{"compound": "tetragonal KNaZnTe₂", "space_group": "I4̄m2", "method": "r2SCAN+D3(BJ)-ATM", "ε(0)": 16.5}
{"compound": "trigonal V₂Ru", "space_group": "P3̄m1", "method": "DFT-LDA", "remark": "doubtful: it includes the strain energy of another functional's geometry", "enthalpy of formation [eV atom⁻¹]": -0.28}
{"compound": "WTiCN", "space_group": "R3m", "system": "at 7.5 GPa", "method": "HSE", "softest optical mode frequency at q = 0 (negative if unstable) [1/cm]": 191.8}
{"compound": "CuAu-ordered copper aluminum diselenide", "method": "PBEsol+D3", "mean atomic volume [Å³/atom]": 20.8, "measured": "CuAlSe2 (I-42d): volume = 21.54 Å³/atom (diffraction)"}
{"compound": "orthorhombic BaO₃", "space_group": "Aea2", "method": "r²SCAN", "softest optical mode frequency at q = 0 (negative if unstable) [1/cm]": 42.84, "average lattice thermal conductivity at 300 K [W/(m·K)]": 2.091, "directionally averaged lattice thermal conductivity at 300 K without isotope scattering [W/(m·K)]": 2.092}
{"compound": "orthorhombic InAlSe₂", "space_group": "Pnma", "method": "PET-OMat-S (machine-learned potential)", "mean atomic volume [Å³/atom]": 29.7}
{"compound": "monoclinic BaSb₂Bi", "space_group": "C2/m", "method": "GGA-PBEsol", "density of electronic states g(E) within roughly 0.4 eV on either side of the Fermi level [states/eV per atom]": 0.313, "highest phonon frequency at q = 0 for the cell used in the calculation [1/cm]": 154.1}
{"compound": "rhombohedral Sc₂PC", "space_group": "R3̄m", "method": "HSE", "density of electronic states g(E) within roughly 0.2 eV on either side of the Fermi level [states/eV per atom]": 0.219, "average vF [10⁵ m/s]": 8.289, "arithmetic mean of the Voigt and Reuss shear moduli [GPa]": 65.64, "E_VRH [GPa]": 167.7, "stiffness matrix element C11 [GPa]": 207.1, "stiffness matrix element C12 [GPa]": 102.7}
{"compound": "hexagonal V₄ZnSnC₂", "space_group": "P6̄m2", "method": "r²SCAN", "mean atomic volume [Å³/atom]": 12.6}
{"compound": "tetragonal Rh₅Ir", "space_group": "P4/mmm", "method": "r²SCAN", "resistivity ρ at 300 K [uOhm cm]": 5.8}
{"compound": "BeAg2GeSe4", "space_group": "I-4", "method": "PET-OMat-S (machine-learned potential)", "stiffness matrix element C44 [GPa]": 23.62, "Poisson's ratio (Hill)": 0.338, "polycrystalline P-wave velocity [km/s]": 3.827, "aggregate shear-wave velocity VS [km/s]": 1.895, "Debye temperature from elastic constants [K]": 220.7}
{"compound": "PbGe2Si2", "space_group": "R3m", "method": "DFT-LDA", "density of electronic states g(E) within roughly 0.2 eV on either side of the Fermi level [states/eV per atom]": 0.086}